Simulation summary

Be2InSi2N5 [P2_1]
functional: r2SCAN meta-GGA
V/N: 9.5 A^3/atom

Ni3HfO5 [P2_1/m]
functional: r2SCAN+U
V/N: 10.5 A^3/atom

rutile hafnia [P4_2/mnm], no spin
functional: r2SCAN+rVV10
V/N: 12.5 A^3/atom
expt.: HfO2 (P21/c): volume = 11.53 Å³/atom (diffraction)

SnSiS3 [P2_1/m]
functional: rev-vdW-DF2
V/N: 23.4 A^3/atom

TaC2O6 [P-1]
functional: r2SCAN+rVV10
V/N: 13.3 A^3/atom

UReO6 [P2_1]
functional: r2SCAN+rVV10
V/N: 13.2 A^3/atom

TaMoFe4GaGe [P4/mmm]
functional: r2SCAN meta-GGA
V/N: 13.0 A^3/atom

Ti3NbAs2 [Pmc2_1]
functional: r2SCAN meta-GGA
V/N: 16.1 A^3/atom

LiAlHO [Cm]
functional: r2SCAN+rVV10
V/N: 9.2 A^3/atom

PtInSi2 [P2/m]
functional: r2SCAN meta-GGA
V/N: 19.5 A^3/atom

BiBr [P-3m1]
functional: optB86b-vdW
V/N: 45.6 A^3/atom
expt.: BiBr (C2/m): volume = 33.90 Å³/atom (diffraction)

gallium [Cmcm], no spin
functional: r2SCAN meta-GGA
V/N: 20.0 A^3/atom
expt.: Ga (Cmce): volume = 19.47 Å³/atom (diffraction)

WTe [P6_3/m], no spin
functional: r2SCAN+rVV10
V/N: 27.3 A^3/atom

CaMnO(AsO4) [C2/c]
functional: r2SCAN meta-GGA
V/N: 11.9 A^3/atom

HfVF6 [Fm-3m]
functional: r2SCAN meta-GGA
V/N: 16.8 A^3/atom
expt.: volume = 16.25 Å³/atom (diffraction)

BaMnTaO5 [Pbam]
functional: r2SCAN+U
V/N: 14.5 A^3/atom

Y5Pb3 [P6_3/mcm]
functional: r2SCAN+rVV10
V/N: 29.0 A^3/atom

BaCrMoTe4 [P-1]
functional: r2SCAN meta-GGA
V/N: 34.4 A^3/atom

YRhWO6 [P-1]
functional: r2SCAN meta-GGA
V/N: 12.2 A^3/atom

MgPd3 [P6_3/mmc]
functional: r2SCAN meta-GGA
V/N: 15.3 A^3/atom

CaC2As2 [P-1], no spin
functional: r2SCAN meta-GGA
V/N: 19.0 A^3/atom

Os2TiGe [Fm-3m]
functional: r2SCAN+rVV10
V/N: 14.0 A^3/atom

YGa4N5 [Cmc2_1]
functional: r2SCAN meta-GGA
V/N: 12.2 A^3/atom

Sr7Ga4HfTa4O24 [R3]
functional: r2SCAN meta-GGA
V/N: 12.5 A^3/atom